Hf1 S8 Sn2 Zr1 (P2/m) by r²SCAN+D3(BJ) -> a 6.386 Å, lattice parameter b 3.641 Å, lattice parameter c 11.81 Å, theoretical density 4.618 g/cm^3, average distance from each atom to its closest neighbor 2.547 Å, lattice parameter β (conventional cell) 91.39 deg
Nb1 Sb4 V1 (Cm) by DFT-PBEsol -> min. optical phonon freq. at Γ (imag. as negative) 90.89 cm^-1
InSnSe3 (P-1) by PET-OMat-S (machine-learned potential) -> V/N 30 Å3/atom
Pd1 Pt3 V2 (Cmmm), (100) surface, 7.7 Å film by DFT-PBEsol -> surface energy per unit area 2.5 J/m^2
Cd3 Hf4 Mg1 Pt6 (Pm) by DFT (r2SCAN) -> electronic density of states near the Fermi level (within about 0.4 eV) 0.413 states/eV per atom, ΔH_mix relative to Mg2Hf2Pt3 (R3m) and Cd2Hf2Pt3 (R3m) 5.111 meV atom⁻¹
Cu3Au-type TiPt3, platinum-site arsenic (As_{Pt}), 1 in 24 by DFT (r2SCAN) -> electronic density of states near the Fermi level (within about 0.4 eV) 0.803 states/eV per atom
Au1 Co1 Sn6 (R-3), (11-20) surface, 12.6 Å film by hybrid DFT (HSE06) -> electronic density of states near the Fermi level (within about 0.2 eV) 0.400 states/eV per atom
Co8Al (I4/mmm), (001) surface, 3.5 Å film by DFT-PBEsol (remark: doubtful) -> spin polarization P close to the Fermi level -72.82 %
As1 In1 Se1 Zn1 (R3m), (11-20) surface, 12.5 Å film by DFT (r2SCAN) -> EA 4.1 eV
IrCoNi2Al4 (I4mm), neutral Al vacancy (site 1 of 2), 32-atom cell by DFT-PBEsol -> electronic density of states near the Fermi level (within about 0.4 eV) 0.498 states/eV per atom
Ru5Ni3 (P-6m2), (11-20) surface, 4.0 Å film by DFT (r2SCAN) -> average distance from each atom to its closest neighbor 2.388 Å, distance between the top and bottom atomic planes of the slab 2.455 Å, shortest nearest-neighbor distance 2.287 Å
In1 La2 (Pnma), (010) surface, 11.1 Å film by HSEsol -> theoretical bandgap 0.0 eV
Ga1 Ni1 Sn1 (F-43m), gallium-site silicon (Si_{Ga}), 1 in 8 by hybrid DFT (HSE06) -> substitution energy 0.4 eV
In4 Mg1 Se8 Sn1 (R3m), neutral antisite tin on the selenium sublattice (Sn_{Se}) (next to 3 In and 1 Mg), 28-atom cell, from the pure elements by DFT-PBEsol -> formation energy E_f 2.2 eV
Cl2 I1 K1 (P6_3/mmc), (11-20) surface, 10.0 Å film by DFT (r2SCAN) -> IP 6.2 eV
Ca2MgAu3Al4 (C222), Sn substituting for Al (site 3 of 3), 1 in 12 by optB88-vdW (remark: doubtful: it includes the strain energy of another functional's geometry) -> substitution energy -0.1 eV
As1 Ce1 Ni1 (P-6m2), arsenic-site antimony (Sb_{As}), 1 in 8 by DFT-PBEsol -> electronic density of states near the Fermi level (within about 0.4 eV) 2.777 states/eV per atom, spin polarization P close to the Fermi level 41.98 %, total spin magnetic moment of the cell 4.893 μB, largest atomic spin magnetic moment 0.506 μB
Rh1 Si2 Ti2 (P4/mbm) by DFT (r2SCAN) -> electronic density of states near the Fermi level (within about 0.4 eV) 0.500 states/eV per atom
Au1 Pd2 Sn4 (C2/m), (110) surface, 11.2 Å film by vdW-DF-cx (remark: doubtful: it includes the strain energy of another functional's geometry) -> surface energy per unit area 0.9 J/m^2
K5 Li1 Sb2 (R-3m) by SevenNet-0 (machine-learned potential) -> V/N 40 Å3/atom
Pd6 Ta1 V1 (P4/mmm), tantalum-site zirconium (Zr_{Ta}), 1 in 4 by DFT (r2SCAN) (remark: doubtful: the average over energy may be far from the value at the Fermi level itself, and can even change the other way) -> spin polarization P close to the Fermi level 67.93 %
Ca1 O4 Sb2 (C2/m), neutral interstitial lithium atom (Li_{i}), 28-atom cell by DFT (LDA) -> total spin magnetic moment of the cell 1 μB, largest atomic spin magnetic moment 0.119 μB
Lu1 Pd6 Sc3 Y2 (Immm) by optB88-vdW (remark: doubtful: it includes the strain energy of another functional's geometry) -> ΔH_mix relative to YScPd2 (Fm-3m) and LuScPd2 (Fm-3m) 0.331 meV atom⁻¹
CaCu4Zn2, (101) film, about 8 Å thick (on the ordered crystal's own axes) by SCAN+rVV10 -> WF 4.5 eV
Se1 Zn1 (P4_2/mnm) by DFT (r2SCAN) -> V/N 24 Å3/atom [experiment: Se1 Zn1 (F-43m): volume = 22.76 Å³/atom (diffraction)]
Ge1 Pt12 Si3 (P-42m) by DFT (r2SCAN) (remark: doubtful: the cell and its end members may not have kept one structure) -> ΔH_mix relative to Pt3Ge (I4/mcm) and Pt3Si (I4/mcm) 2.184 meV atom⁻¹
Cu3 Pt3 Ti2 (R32), (10-10) surface, 4.0 Å film by DFT (r2SCAN) -> WF 4.4 eV
As1 S1 Sc1 (P4/nmm), (100) surface, 5.5 Å film by hybrid DFT (HSE06) -> WF 4.9 eV
B3 Ga4 P7 (Cm), neutral phosphorus vacancy (V_{P}) (site 2 of 7), 42-atom cell by PBEsol+D3 -> theoretical HOMO-LUMO gap 0.000 eV
Ir4 Ni1 (R-3m), (10-11) surface, 9.3 Å film by DFT (LDA) -> theoretical bandgap 0.0 eV
SrLaO4 (Cm), (010) surface, 4.1 Å film by HISS (remark: doubtful: it includes the strain energy of another functional's geometry) -> surface energy per unit area 0.7 J/m^2
NiC4N6 (P42/mnm), Ga substituting for Ni, 1 in 4 by DFT (r2SCAN) -> theoretical largest energy gap near the Fermi level 1.643 eV, theoretical HOMO-LUMO gap 0.000 eV